Calculated properties

Compound & Space group & Case & Method & Remark & Result & measured \\
\hline
NiGeO2 & P1, No. 1 & - & HSE & - & E_f -1.17 eV/atom & - \\
Ho2Fe3Al(0001) & R-3m, No. 166 & - & r²SCAN & - & workfunction 3.13 eV & - \\
VFeCo4Ga2 & R-3m, No. 166 & - & r²SCAN & - & E_f -0.28 eV/atom & - \\
LaAg2Bi2 & Cmcm, No. 63 & - & r²SCAN+rVV10 & - & K0 65 GPa & - \\
FeZn & P4/mmm & (101) surface & r²SCAN & - & specific surface energy 1.74 J/m^2 & - \\
Mn2Fe5Al & P4/mmm, No. 123 & - & r²SCAN & - & maximum local magnetic moment 3.72 Bohr magnetons; spontaneous magnetization 1.30 T; magnitude of the spin polarization at the Fermi level 61 % & - \\
Sc6Te2Se & P-62m & - & r²SCAN & - & magnetization M 0.00 μB/atom & - \\
V3Zn & Cmmm, No. 65 & - & r²SCAN & - & crystallographic density Dx 6.76 g cm⁻³; formation energy ΔEcp relative to the most competing phases 8 meV/atom; energy of cohesion 3.91 eV/atom; density of states at the Fermi level 0.89 per eV per atom & - \\
AgCd2InS4 & Pmn21 & (110) surface & r²SCAN+rVV10 & - & ionization potential (IP) 6.05 eV & - \\
chalcopyrite-type LiPN2 & - & - & r²SCAN & - & crystallographic density Dx 2.95 g cm⁻³; formation energy ΔEcp relative to the most competing phases -212 meV/atom; energy of cohesion 4.60 eV/atom & - \\
LiSnF5 & C2/c & - & r²SCAN & - & magnetization M 0.00 μB/atom & - \\
Sc6Sb5Se & C2/m & - & r²SCAN & - & K0 72 GPa & - \\
Al2SiTe(110) & I-42d, No. 122 & - & r²SCAN & - & specific surface energy 0.73 J/m^2 & - \\
Sr3Si2As4 & C2/c, No. 15 & carriers: electrons & full matrix elements in PBEsol, on HSE06's bands & - & electron mobility calculated with full electron–phonon matrix elements 87 cm²/Vs & - \\
Ni2PtGa & P4/mmm, No. 123 & - & r²SCAN & - & mean atomic volume 12.5 A^3/atom & - \\
ZnTi4N3(10-10) & P63/mmc, No. 194 & - & r²SCAN & - & specific surface energy 1.78 J/m^2 & - \\
V2AlN & P63/mmc, No. 194 & - & r²SCAN+DMFT at 600 K with a fixed double counting, paramagnetic & - & calculated paramagnetic-phase band gap from dynamical mean-field theory 0.0 eV; effective mass enhancement from dynamical mean-field theory 1.30; γ per formula unit (DMFT) 6.4 mJ/(mol K²); max. local √⟨m_z²⟩ (DMFT) 1.81 Bohr magnetons; largest long-lived local moment along one axis in paramagnetic DMFT 0.20 Bohr magnetons & - \\
Cu2Si & P-62m & - & r²SCAN & - & K0 151 GPa & - \\
Ba4Ti3O10 & Fmm2 & - & HSE & - & calculated band gap 3.72 eV & - \\
Ag2CdGeTe4 & I-4, No. 82 & - & GW (G0W0@r²SCAN) & - & calculated band gap 0.74 eV & - \\
wurtzite-derived Mg2SbN3 & - & compare: mixture & BEEF-vdW & - & E_f (BEEF-vdW) -0.349 eV/atom; BEEF-vdW ensemble standard deviation of the formation energy 0.196 eV/atom; ensemble uncertainty of the reaction energy for formation from the competing phases 61 meV/atom; share of ensemble functionals that energetically favor it over the mixture of competing phases 11 % & - \\
tetragonal SrSnO3 & I4/mcm, No. 140 & - & r²SCAN & - & crystallographic density Dx 6.38 g cm⁻³; formation energy ΔEcp relative to the most competing phases 7 meV/atom; energy of cohesion 5.19 eV/atom & SrSnO3 (orthorhombic, Pnma): density 6.56 g/cm³ (powder, X-ray density) \\
SrV10O15 & Cmce, No. 64 & - & r²SCAN+U & - & mean atomic volume 10.7 A^3/atom & volume 10.29 Å³/atom (diffraction) \\
Ba3ZnO4 & Pnma & - & HSE & - & calculated band gap 4.35 eV & - \\
MgBe2Se3 & Cc, No. 9 & - & the RPA on formation and cohesion (on r²SCAN's orbitals) & - & ACFDT-RPA formation energy -1.14 eV/atom; cohesive energy E_coh from ACFDT-RPA 3.62 eV/atom & - \\
Pd2P2O7 & C2/c, No. 15 & - & r²SCAN & - & magnetization M 0.00 μB/atom & - \\
Li2Mn3O7 & P-1 & (1-10) surface & r²SCAN & may be polar & specific surface energy 0.84 J/m^2 & - \\
L12 Fe3Ni & Pm-3m, No. 221 & - & r²SCAN & - & maximum local magnetic moment 2.94 Bohr magnetons; spontaneous magnetization 2.29 T; magnitude of the spin polarization at the Fermi level 74 %; lowest energy among non-FM spin configurations, referenced to FM 110 meV per magnetic atom & - \\
AlIr2O6 & P321 & - & r²SCAN & the magnetic order is undecided & maximum local magnetic moment 0.33 Bohr magnetons; spontaneous magnetization 0.21 T; magnitude of the spin polarization at the Fermi level 45 %; lowest energy among non-FM spin configurations, referenced to FM 0.0 meV per magnetic atom & - \\
BaSc2F8 & C2, No. 5 & - & r²SCAN & - & shear modulus G 24 GPa; tensile modulus 62 GPa & - \\
ordered Na0.5Li0.5FeSi2O6 & C2, No. 5 & - & derived from the RPA on the spins' coupling (on r²SCAN+U's orbitals) & too small to rank the orders & RPA energy of the ferromagnetic state relative to the most stable antiparallel order 4.3 meV per magnetic atom & - \\
BaSrSiSe4 & P21/m, No. 11 & - & r²SCAN+rVV10 & - & shear modulus G 16 GPa; tensile modulus 42 GPa & - \\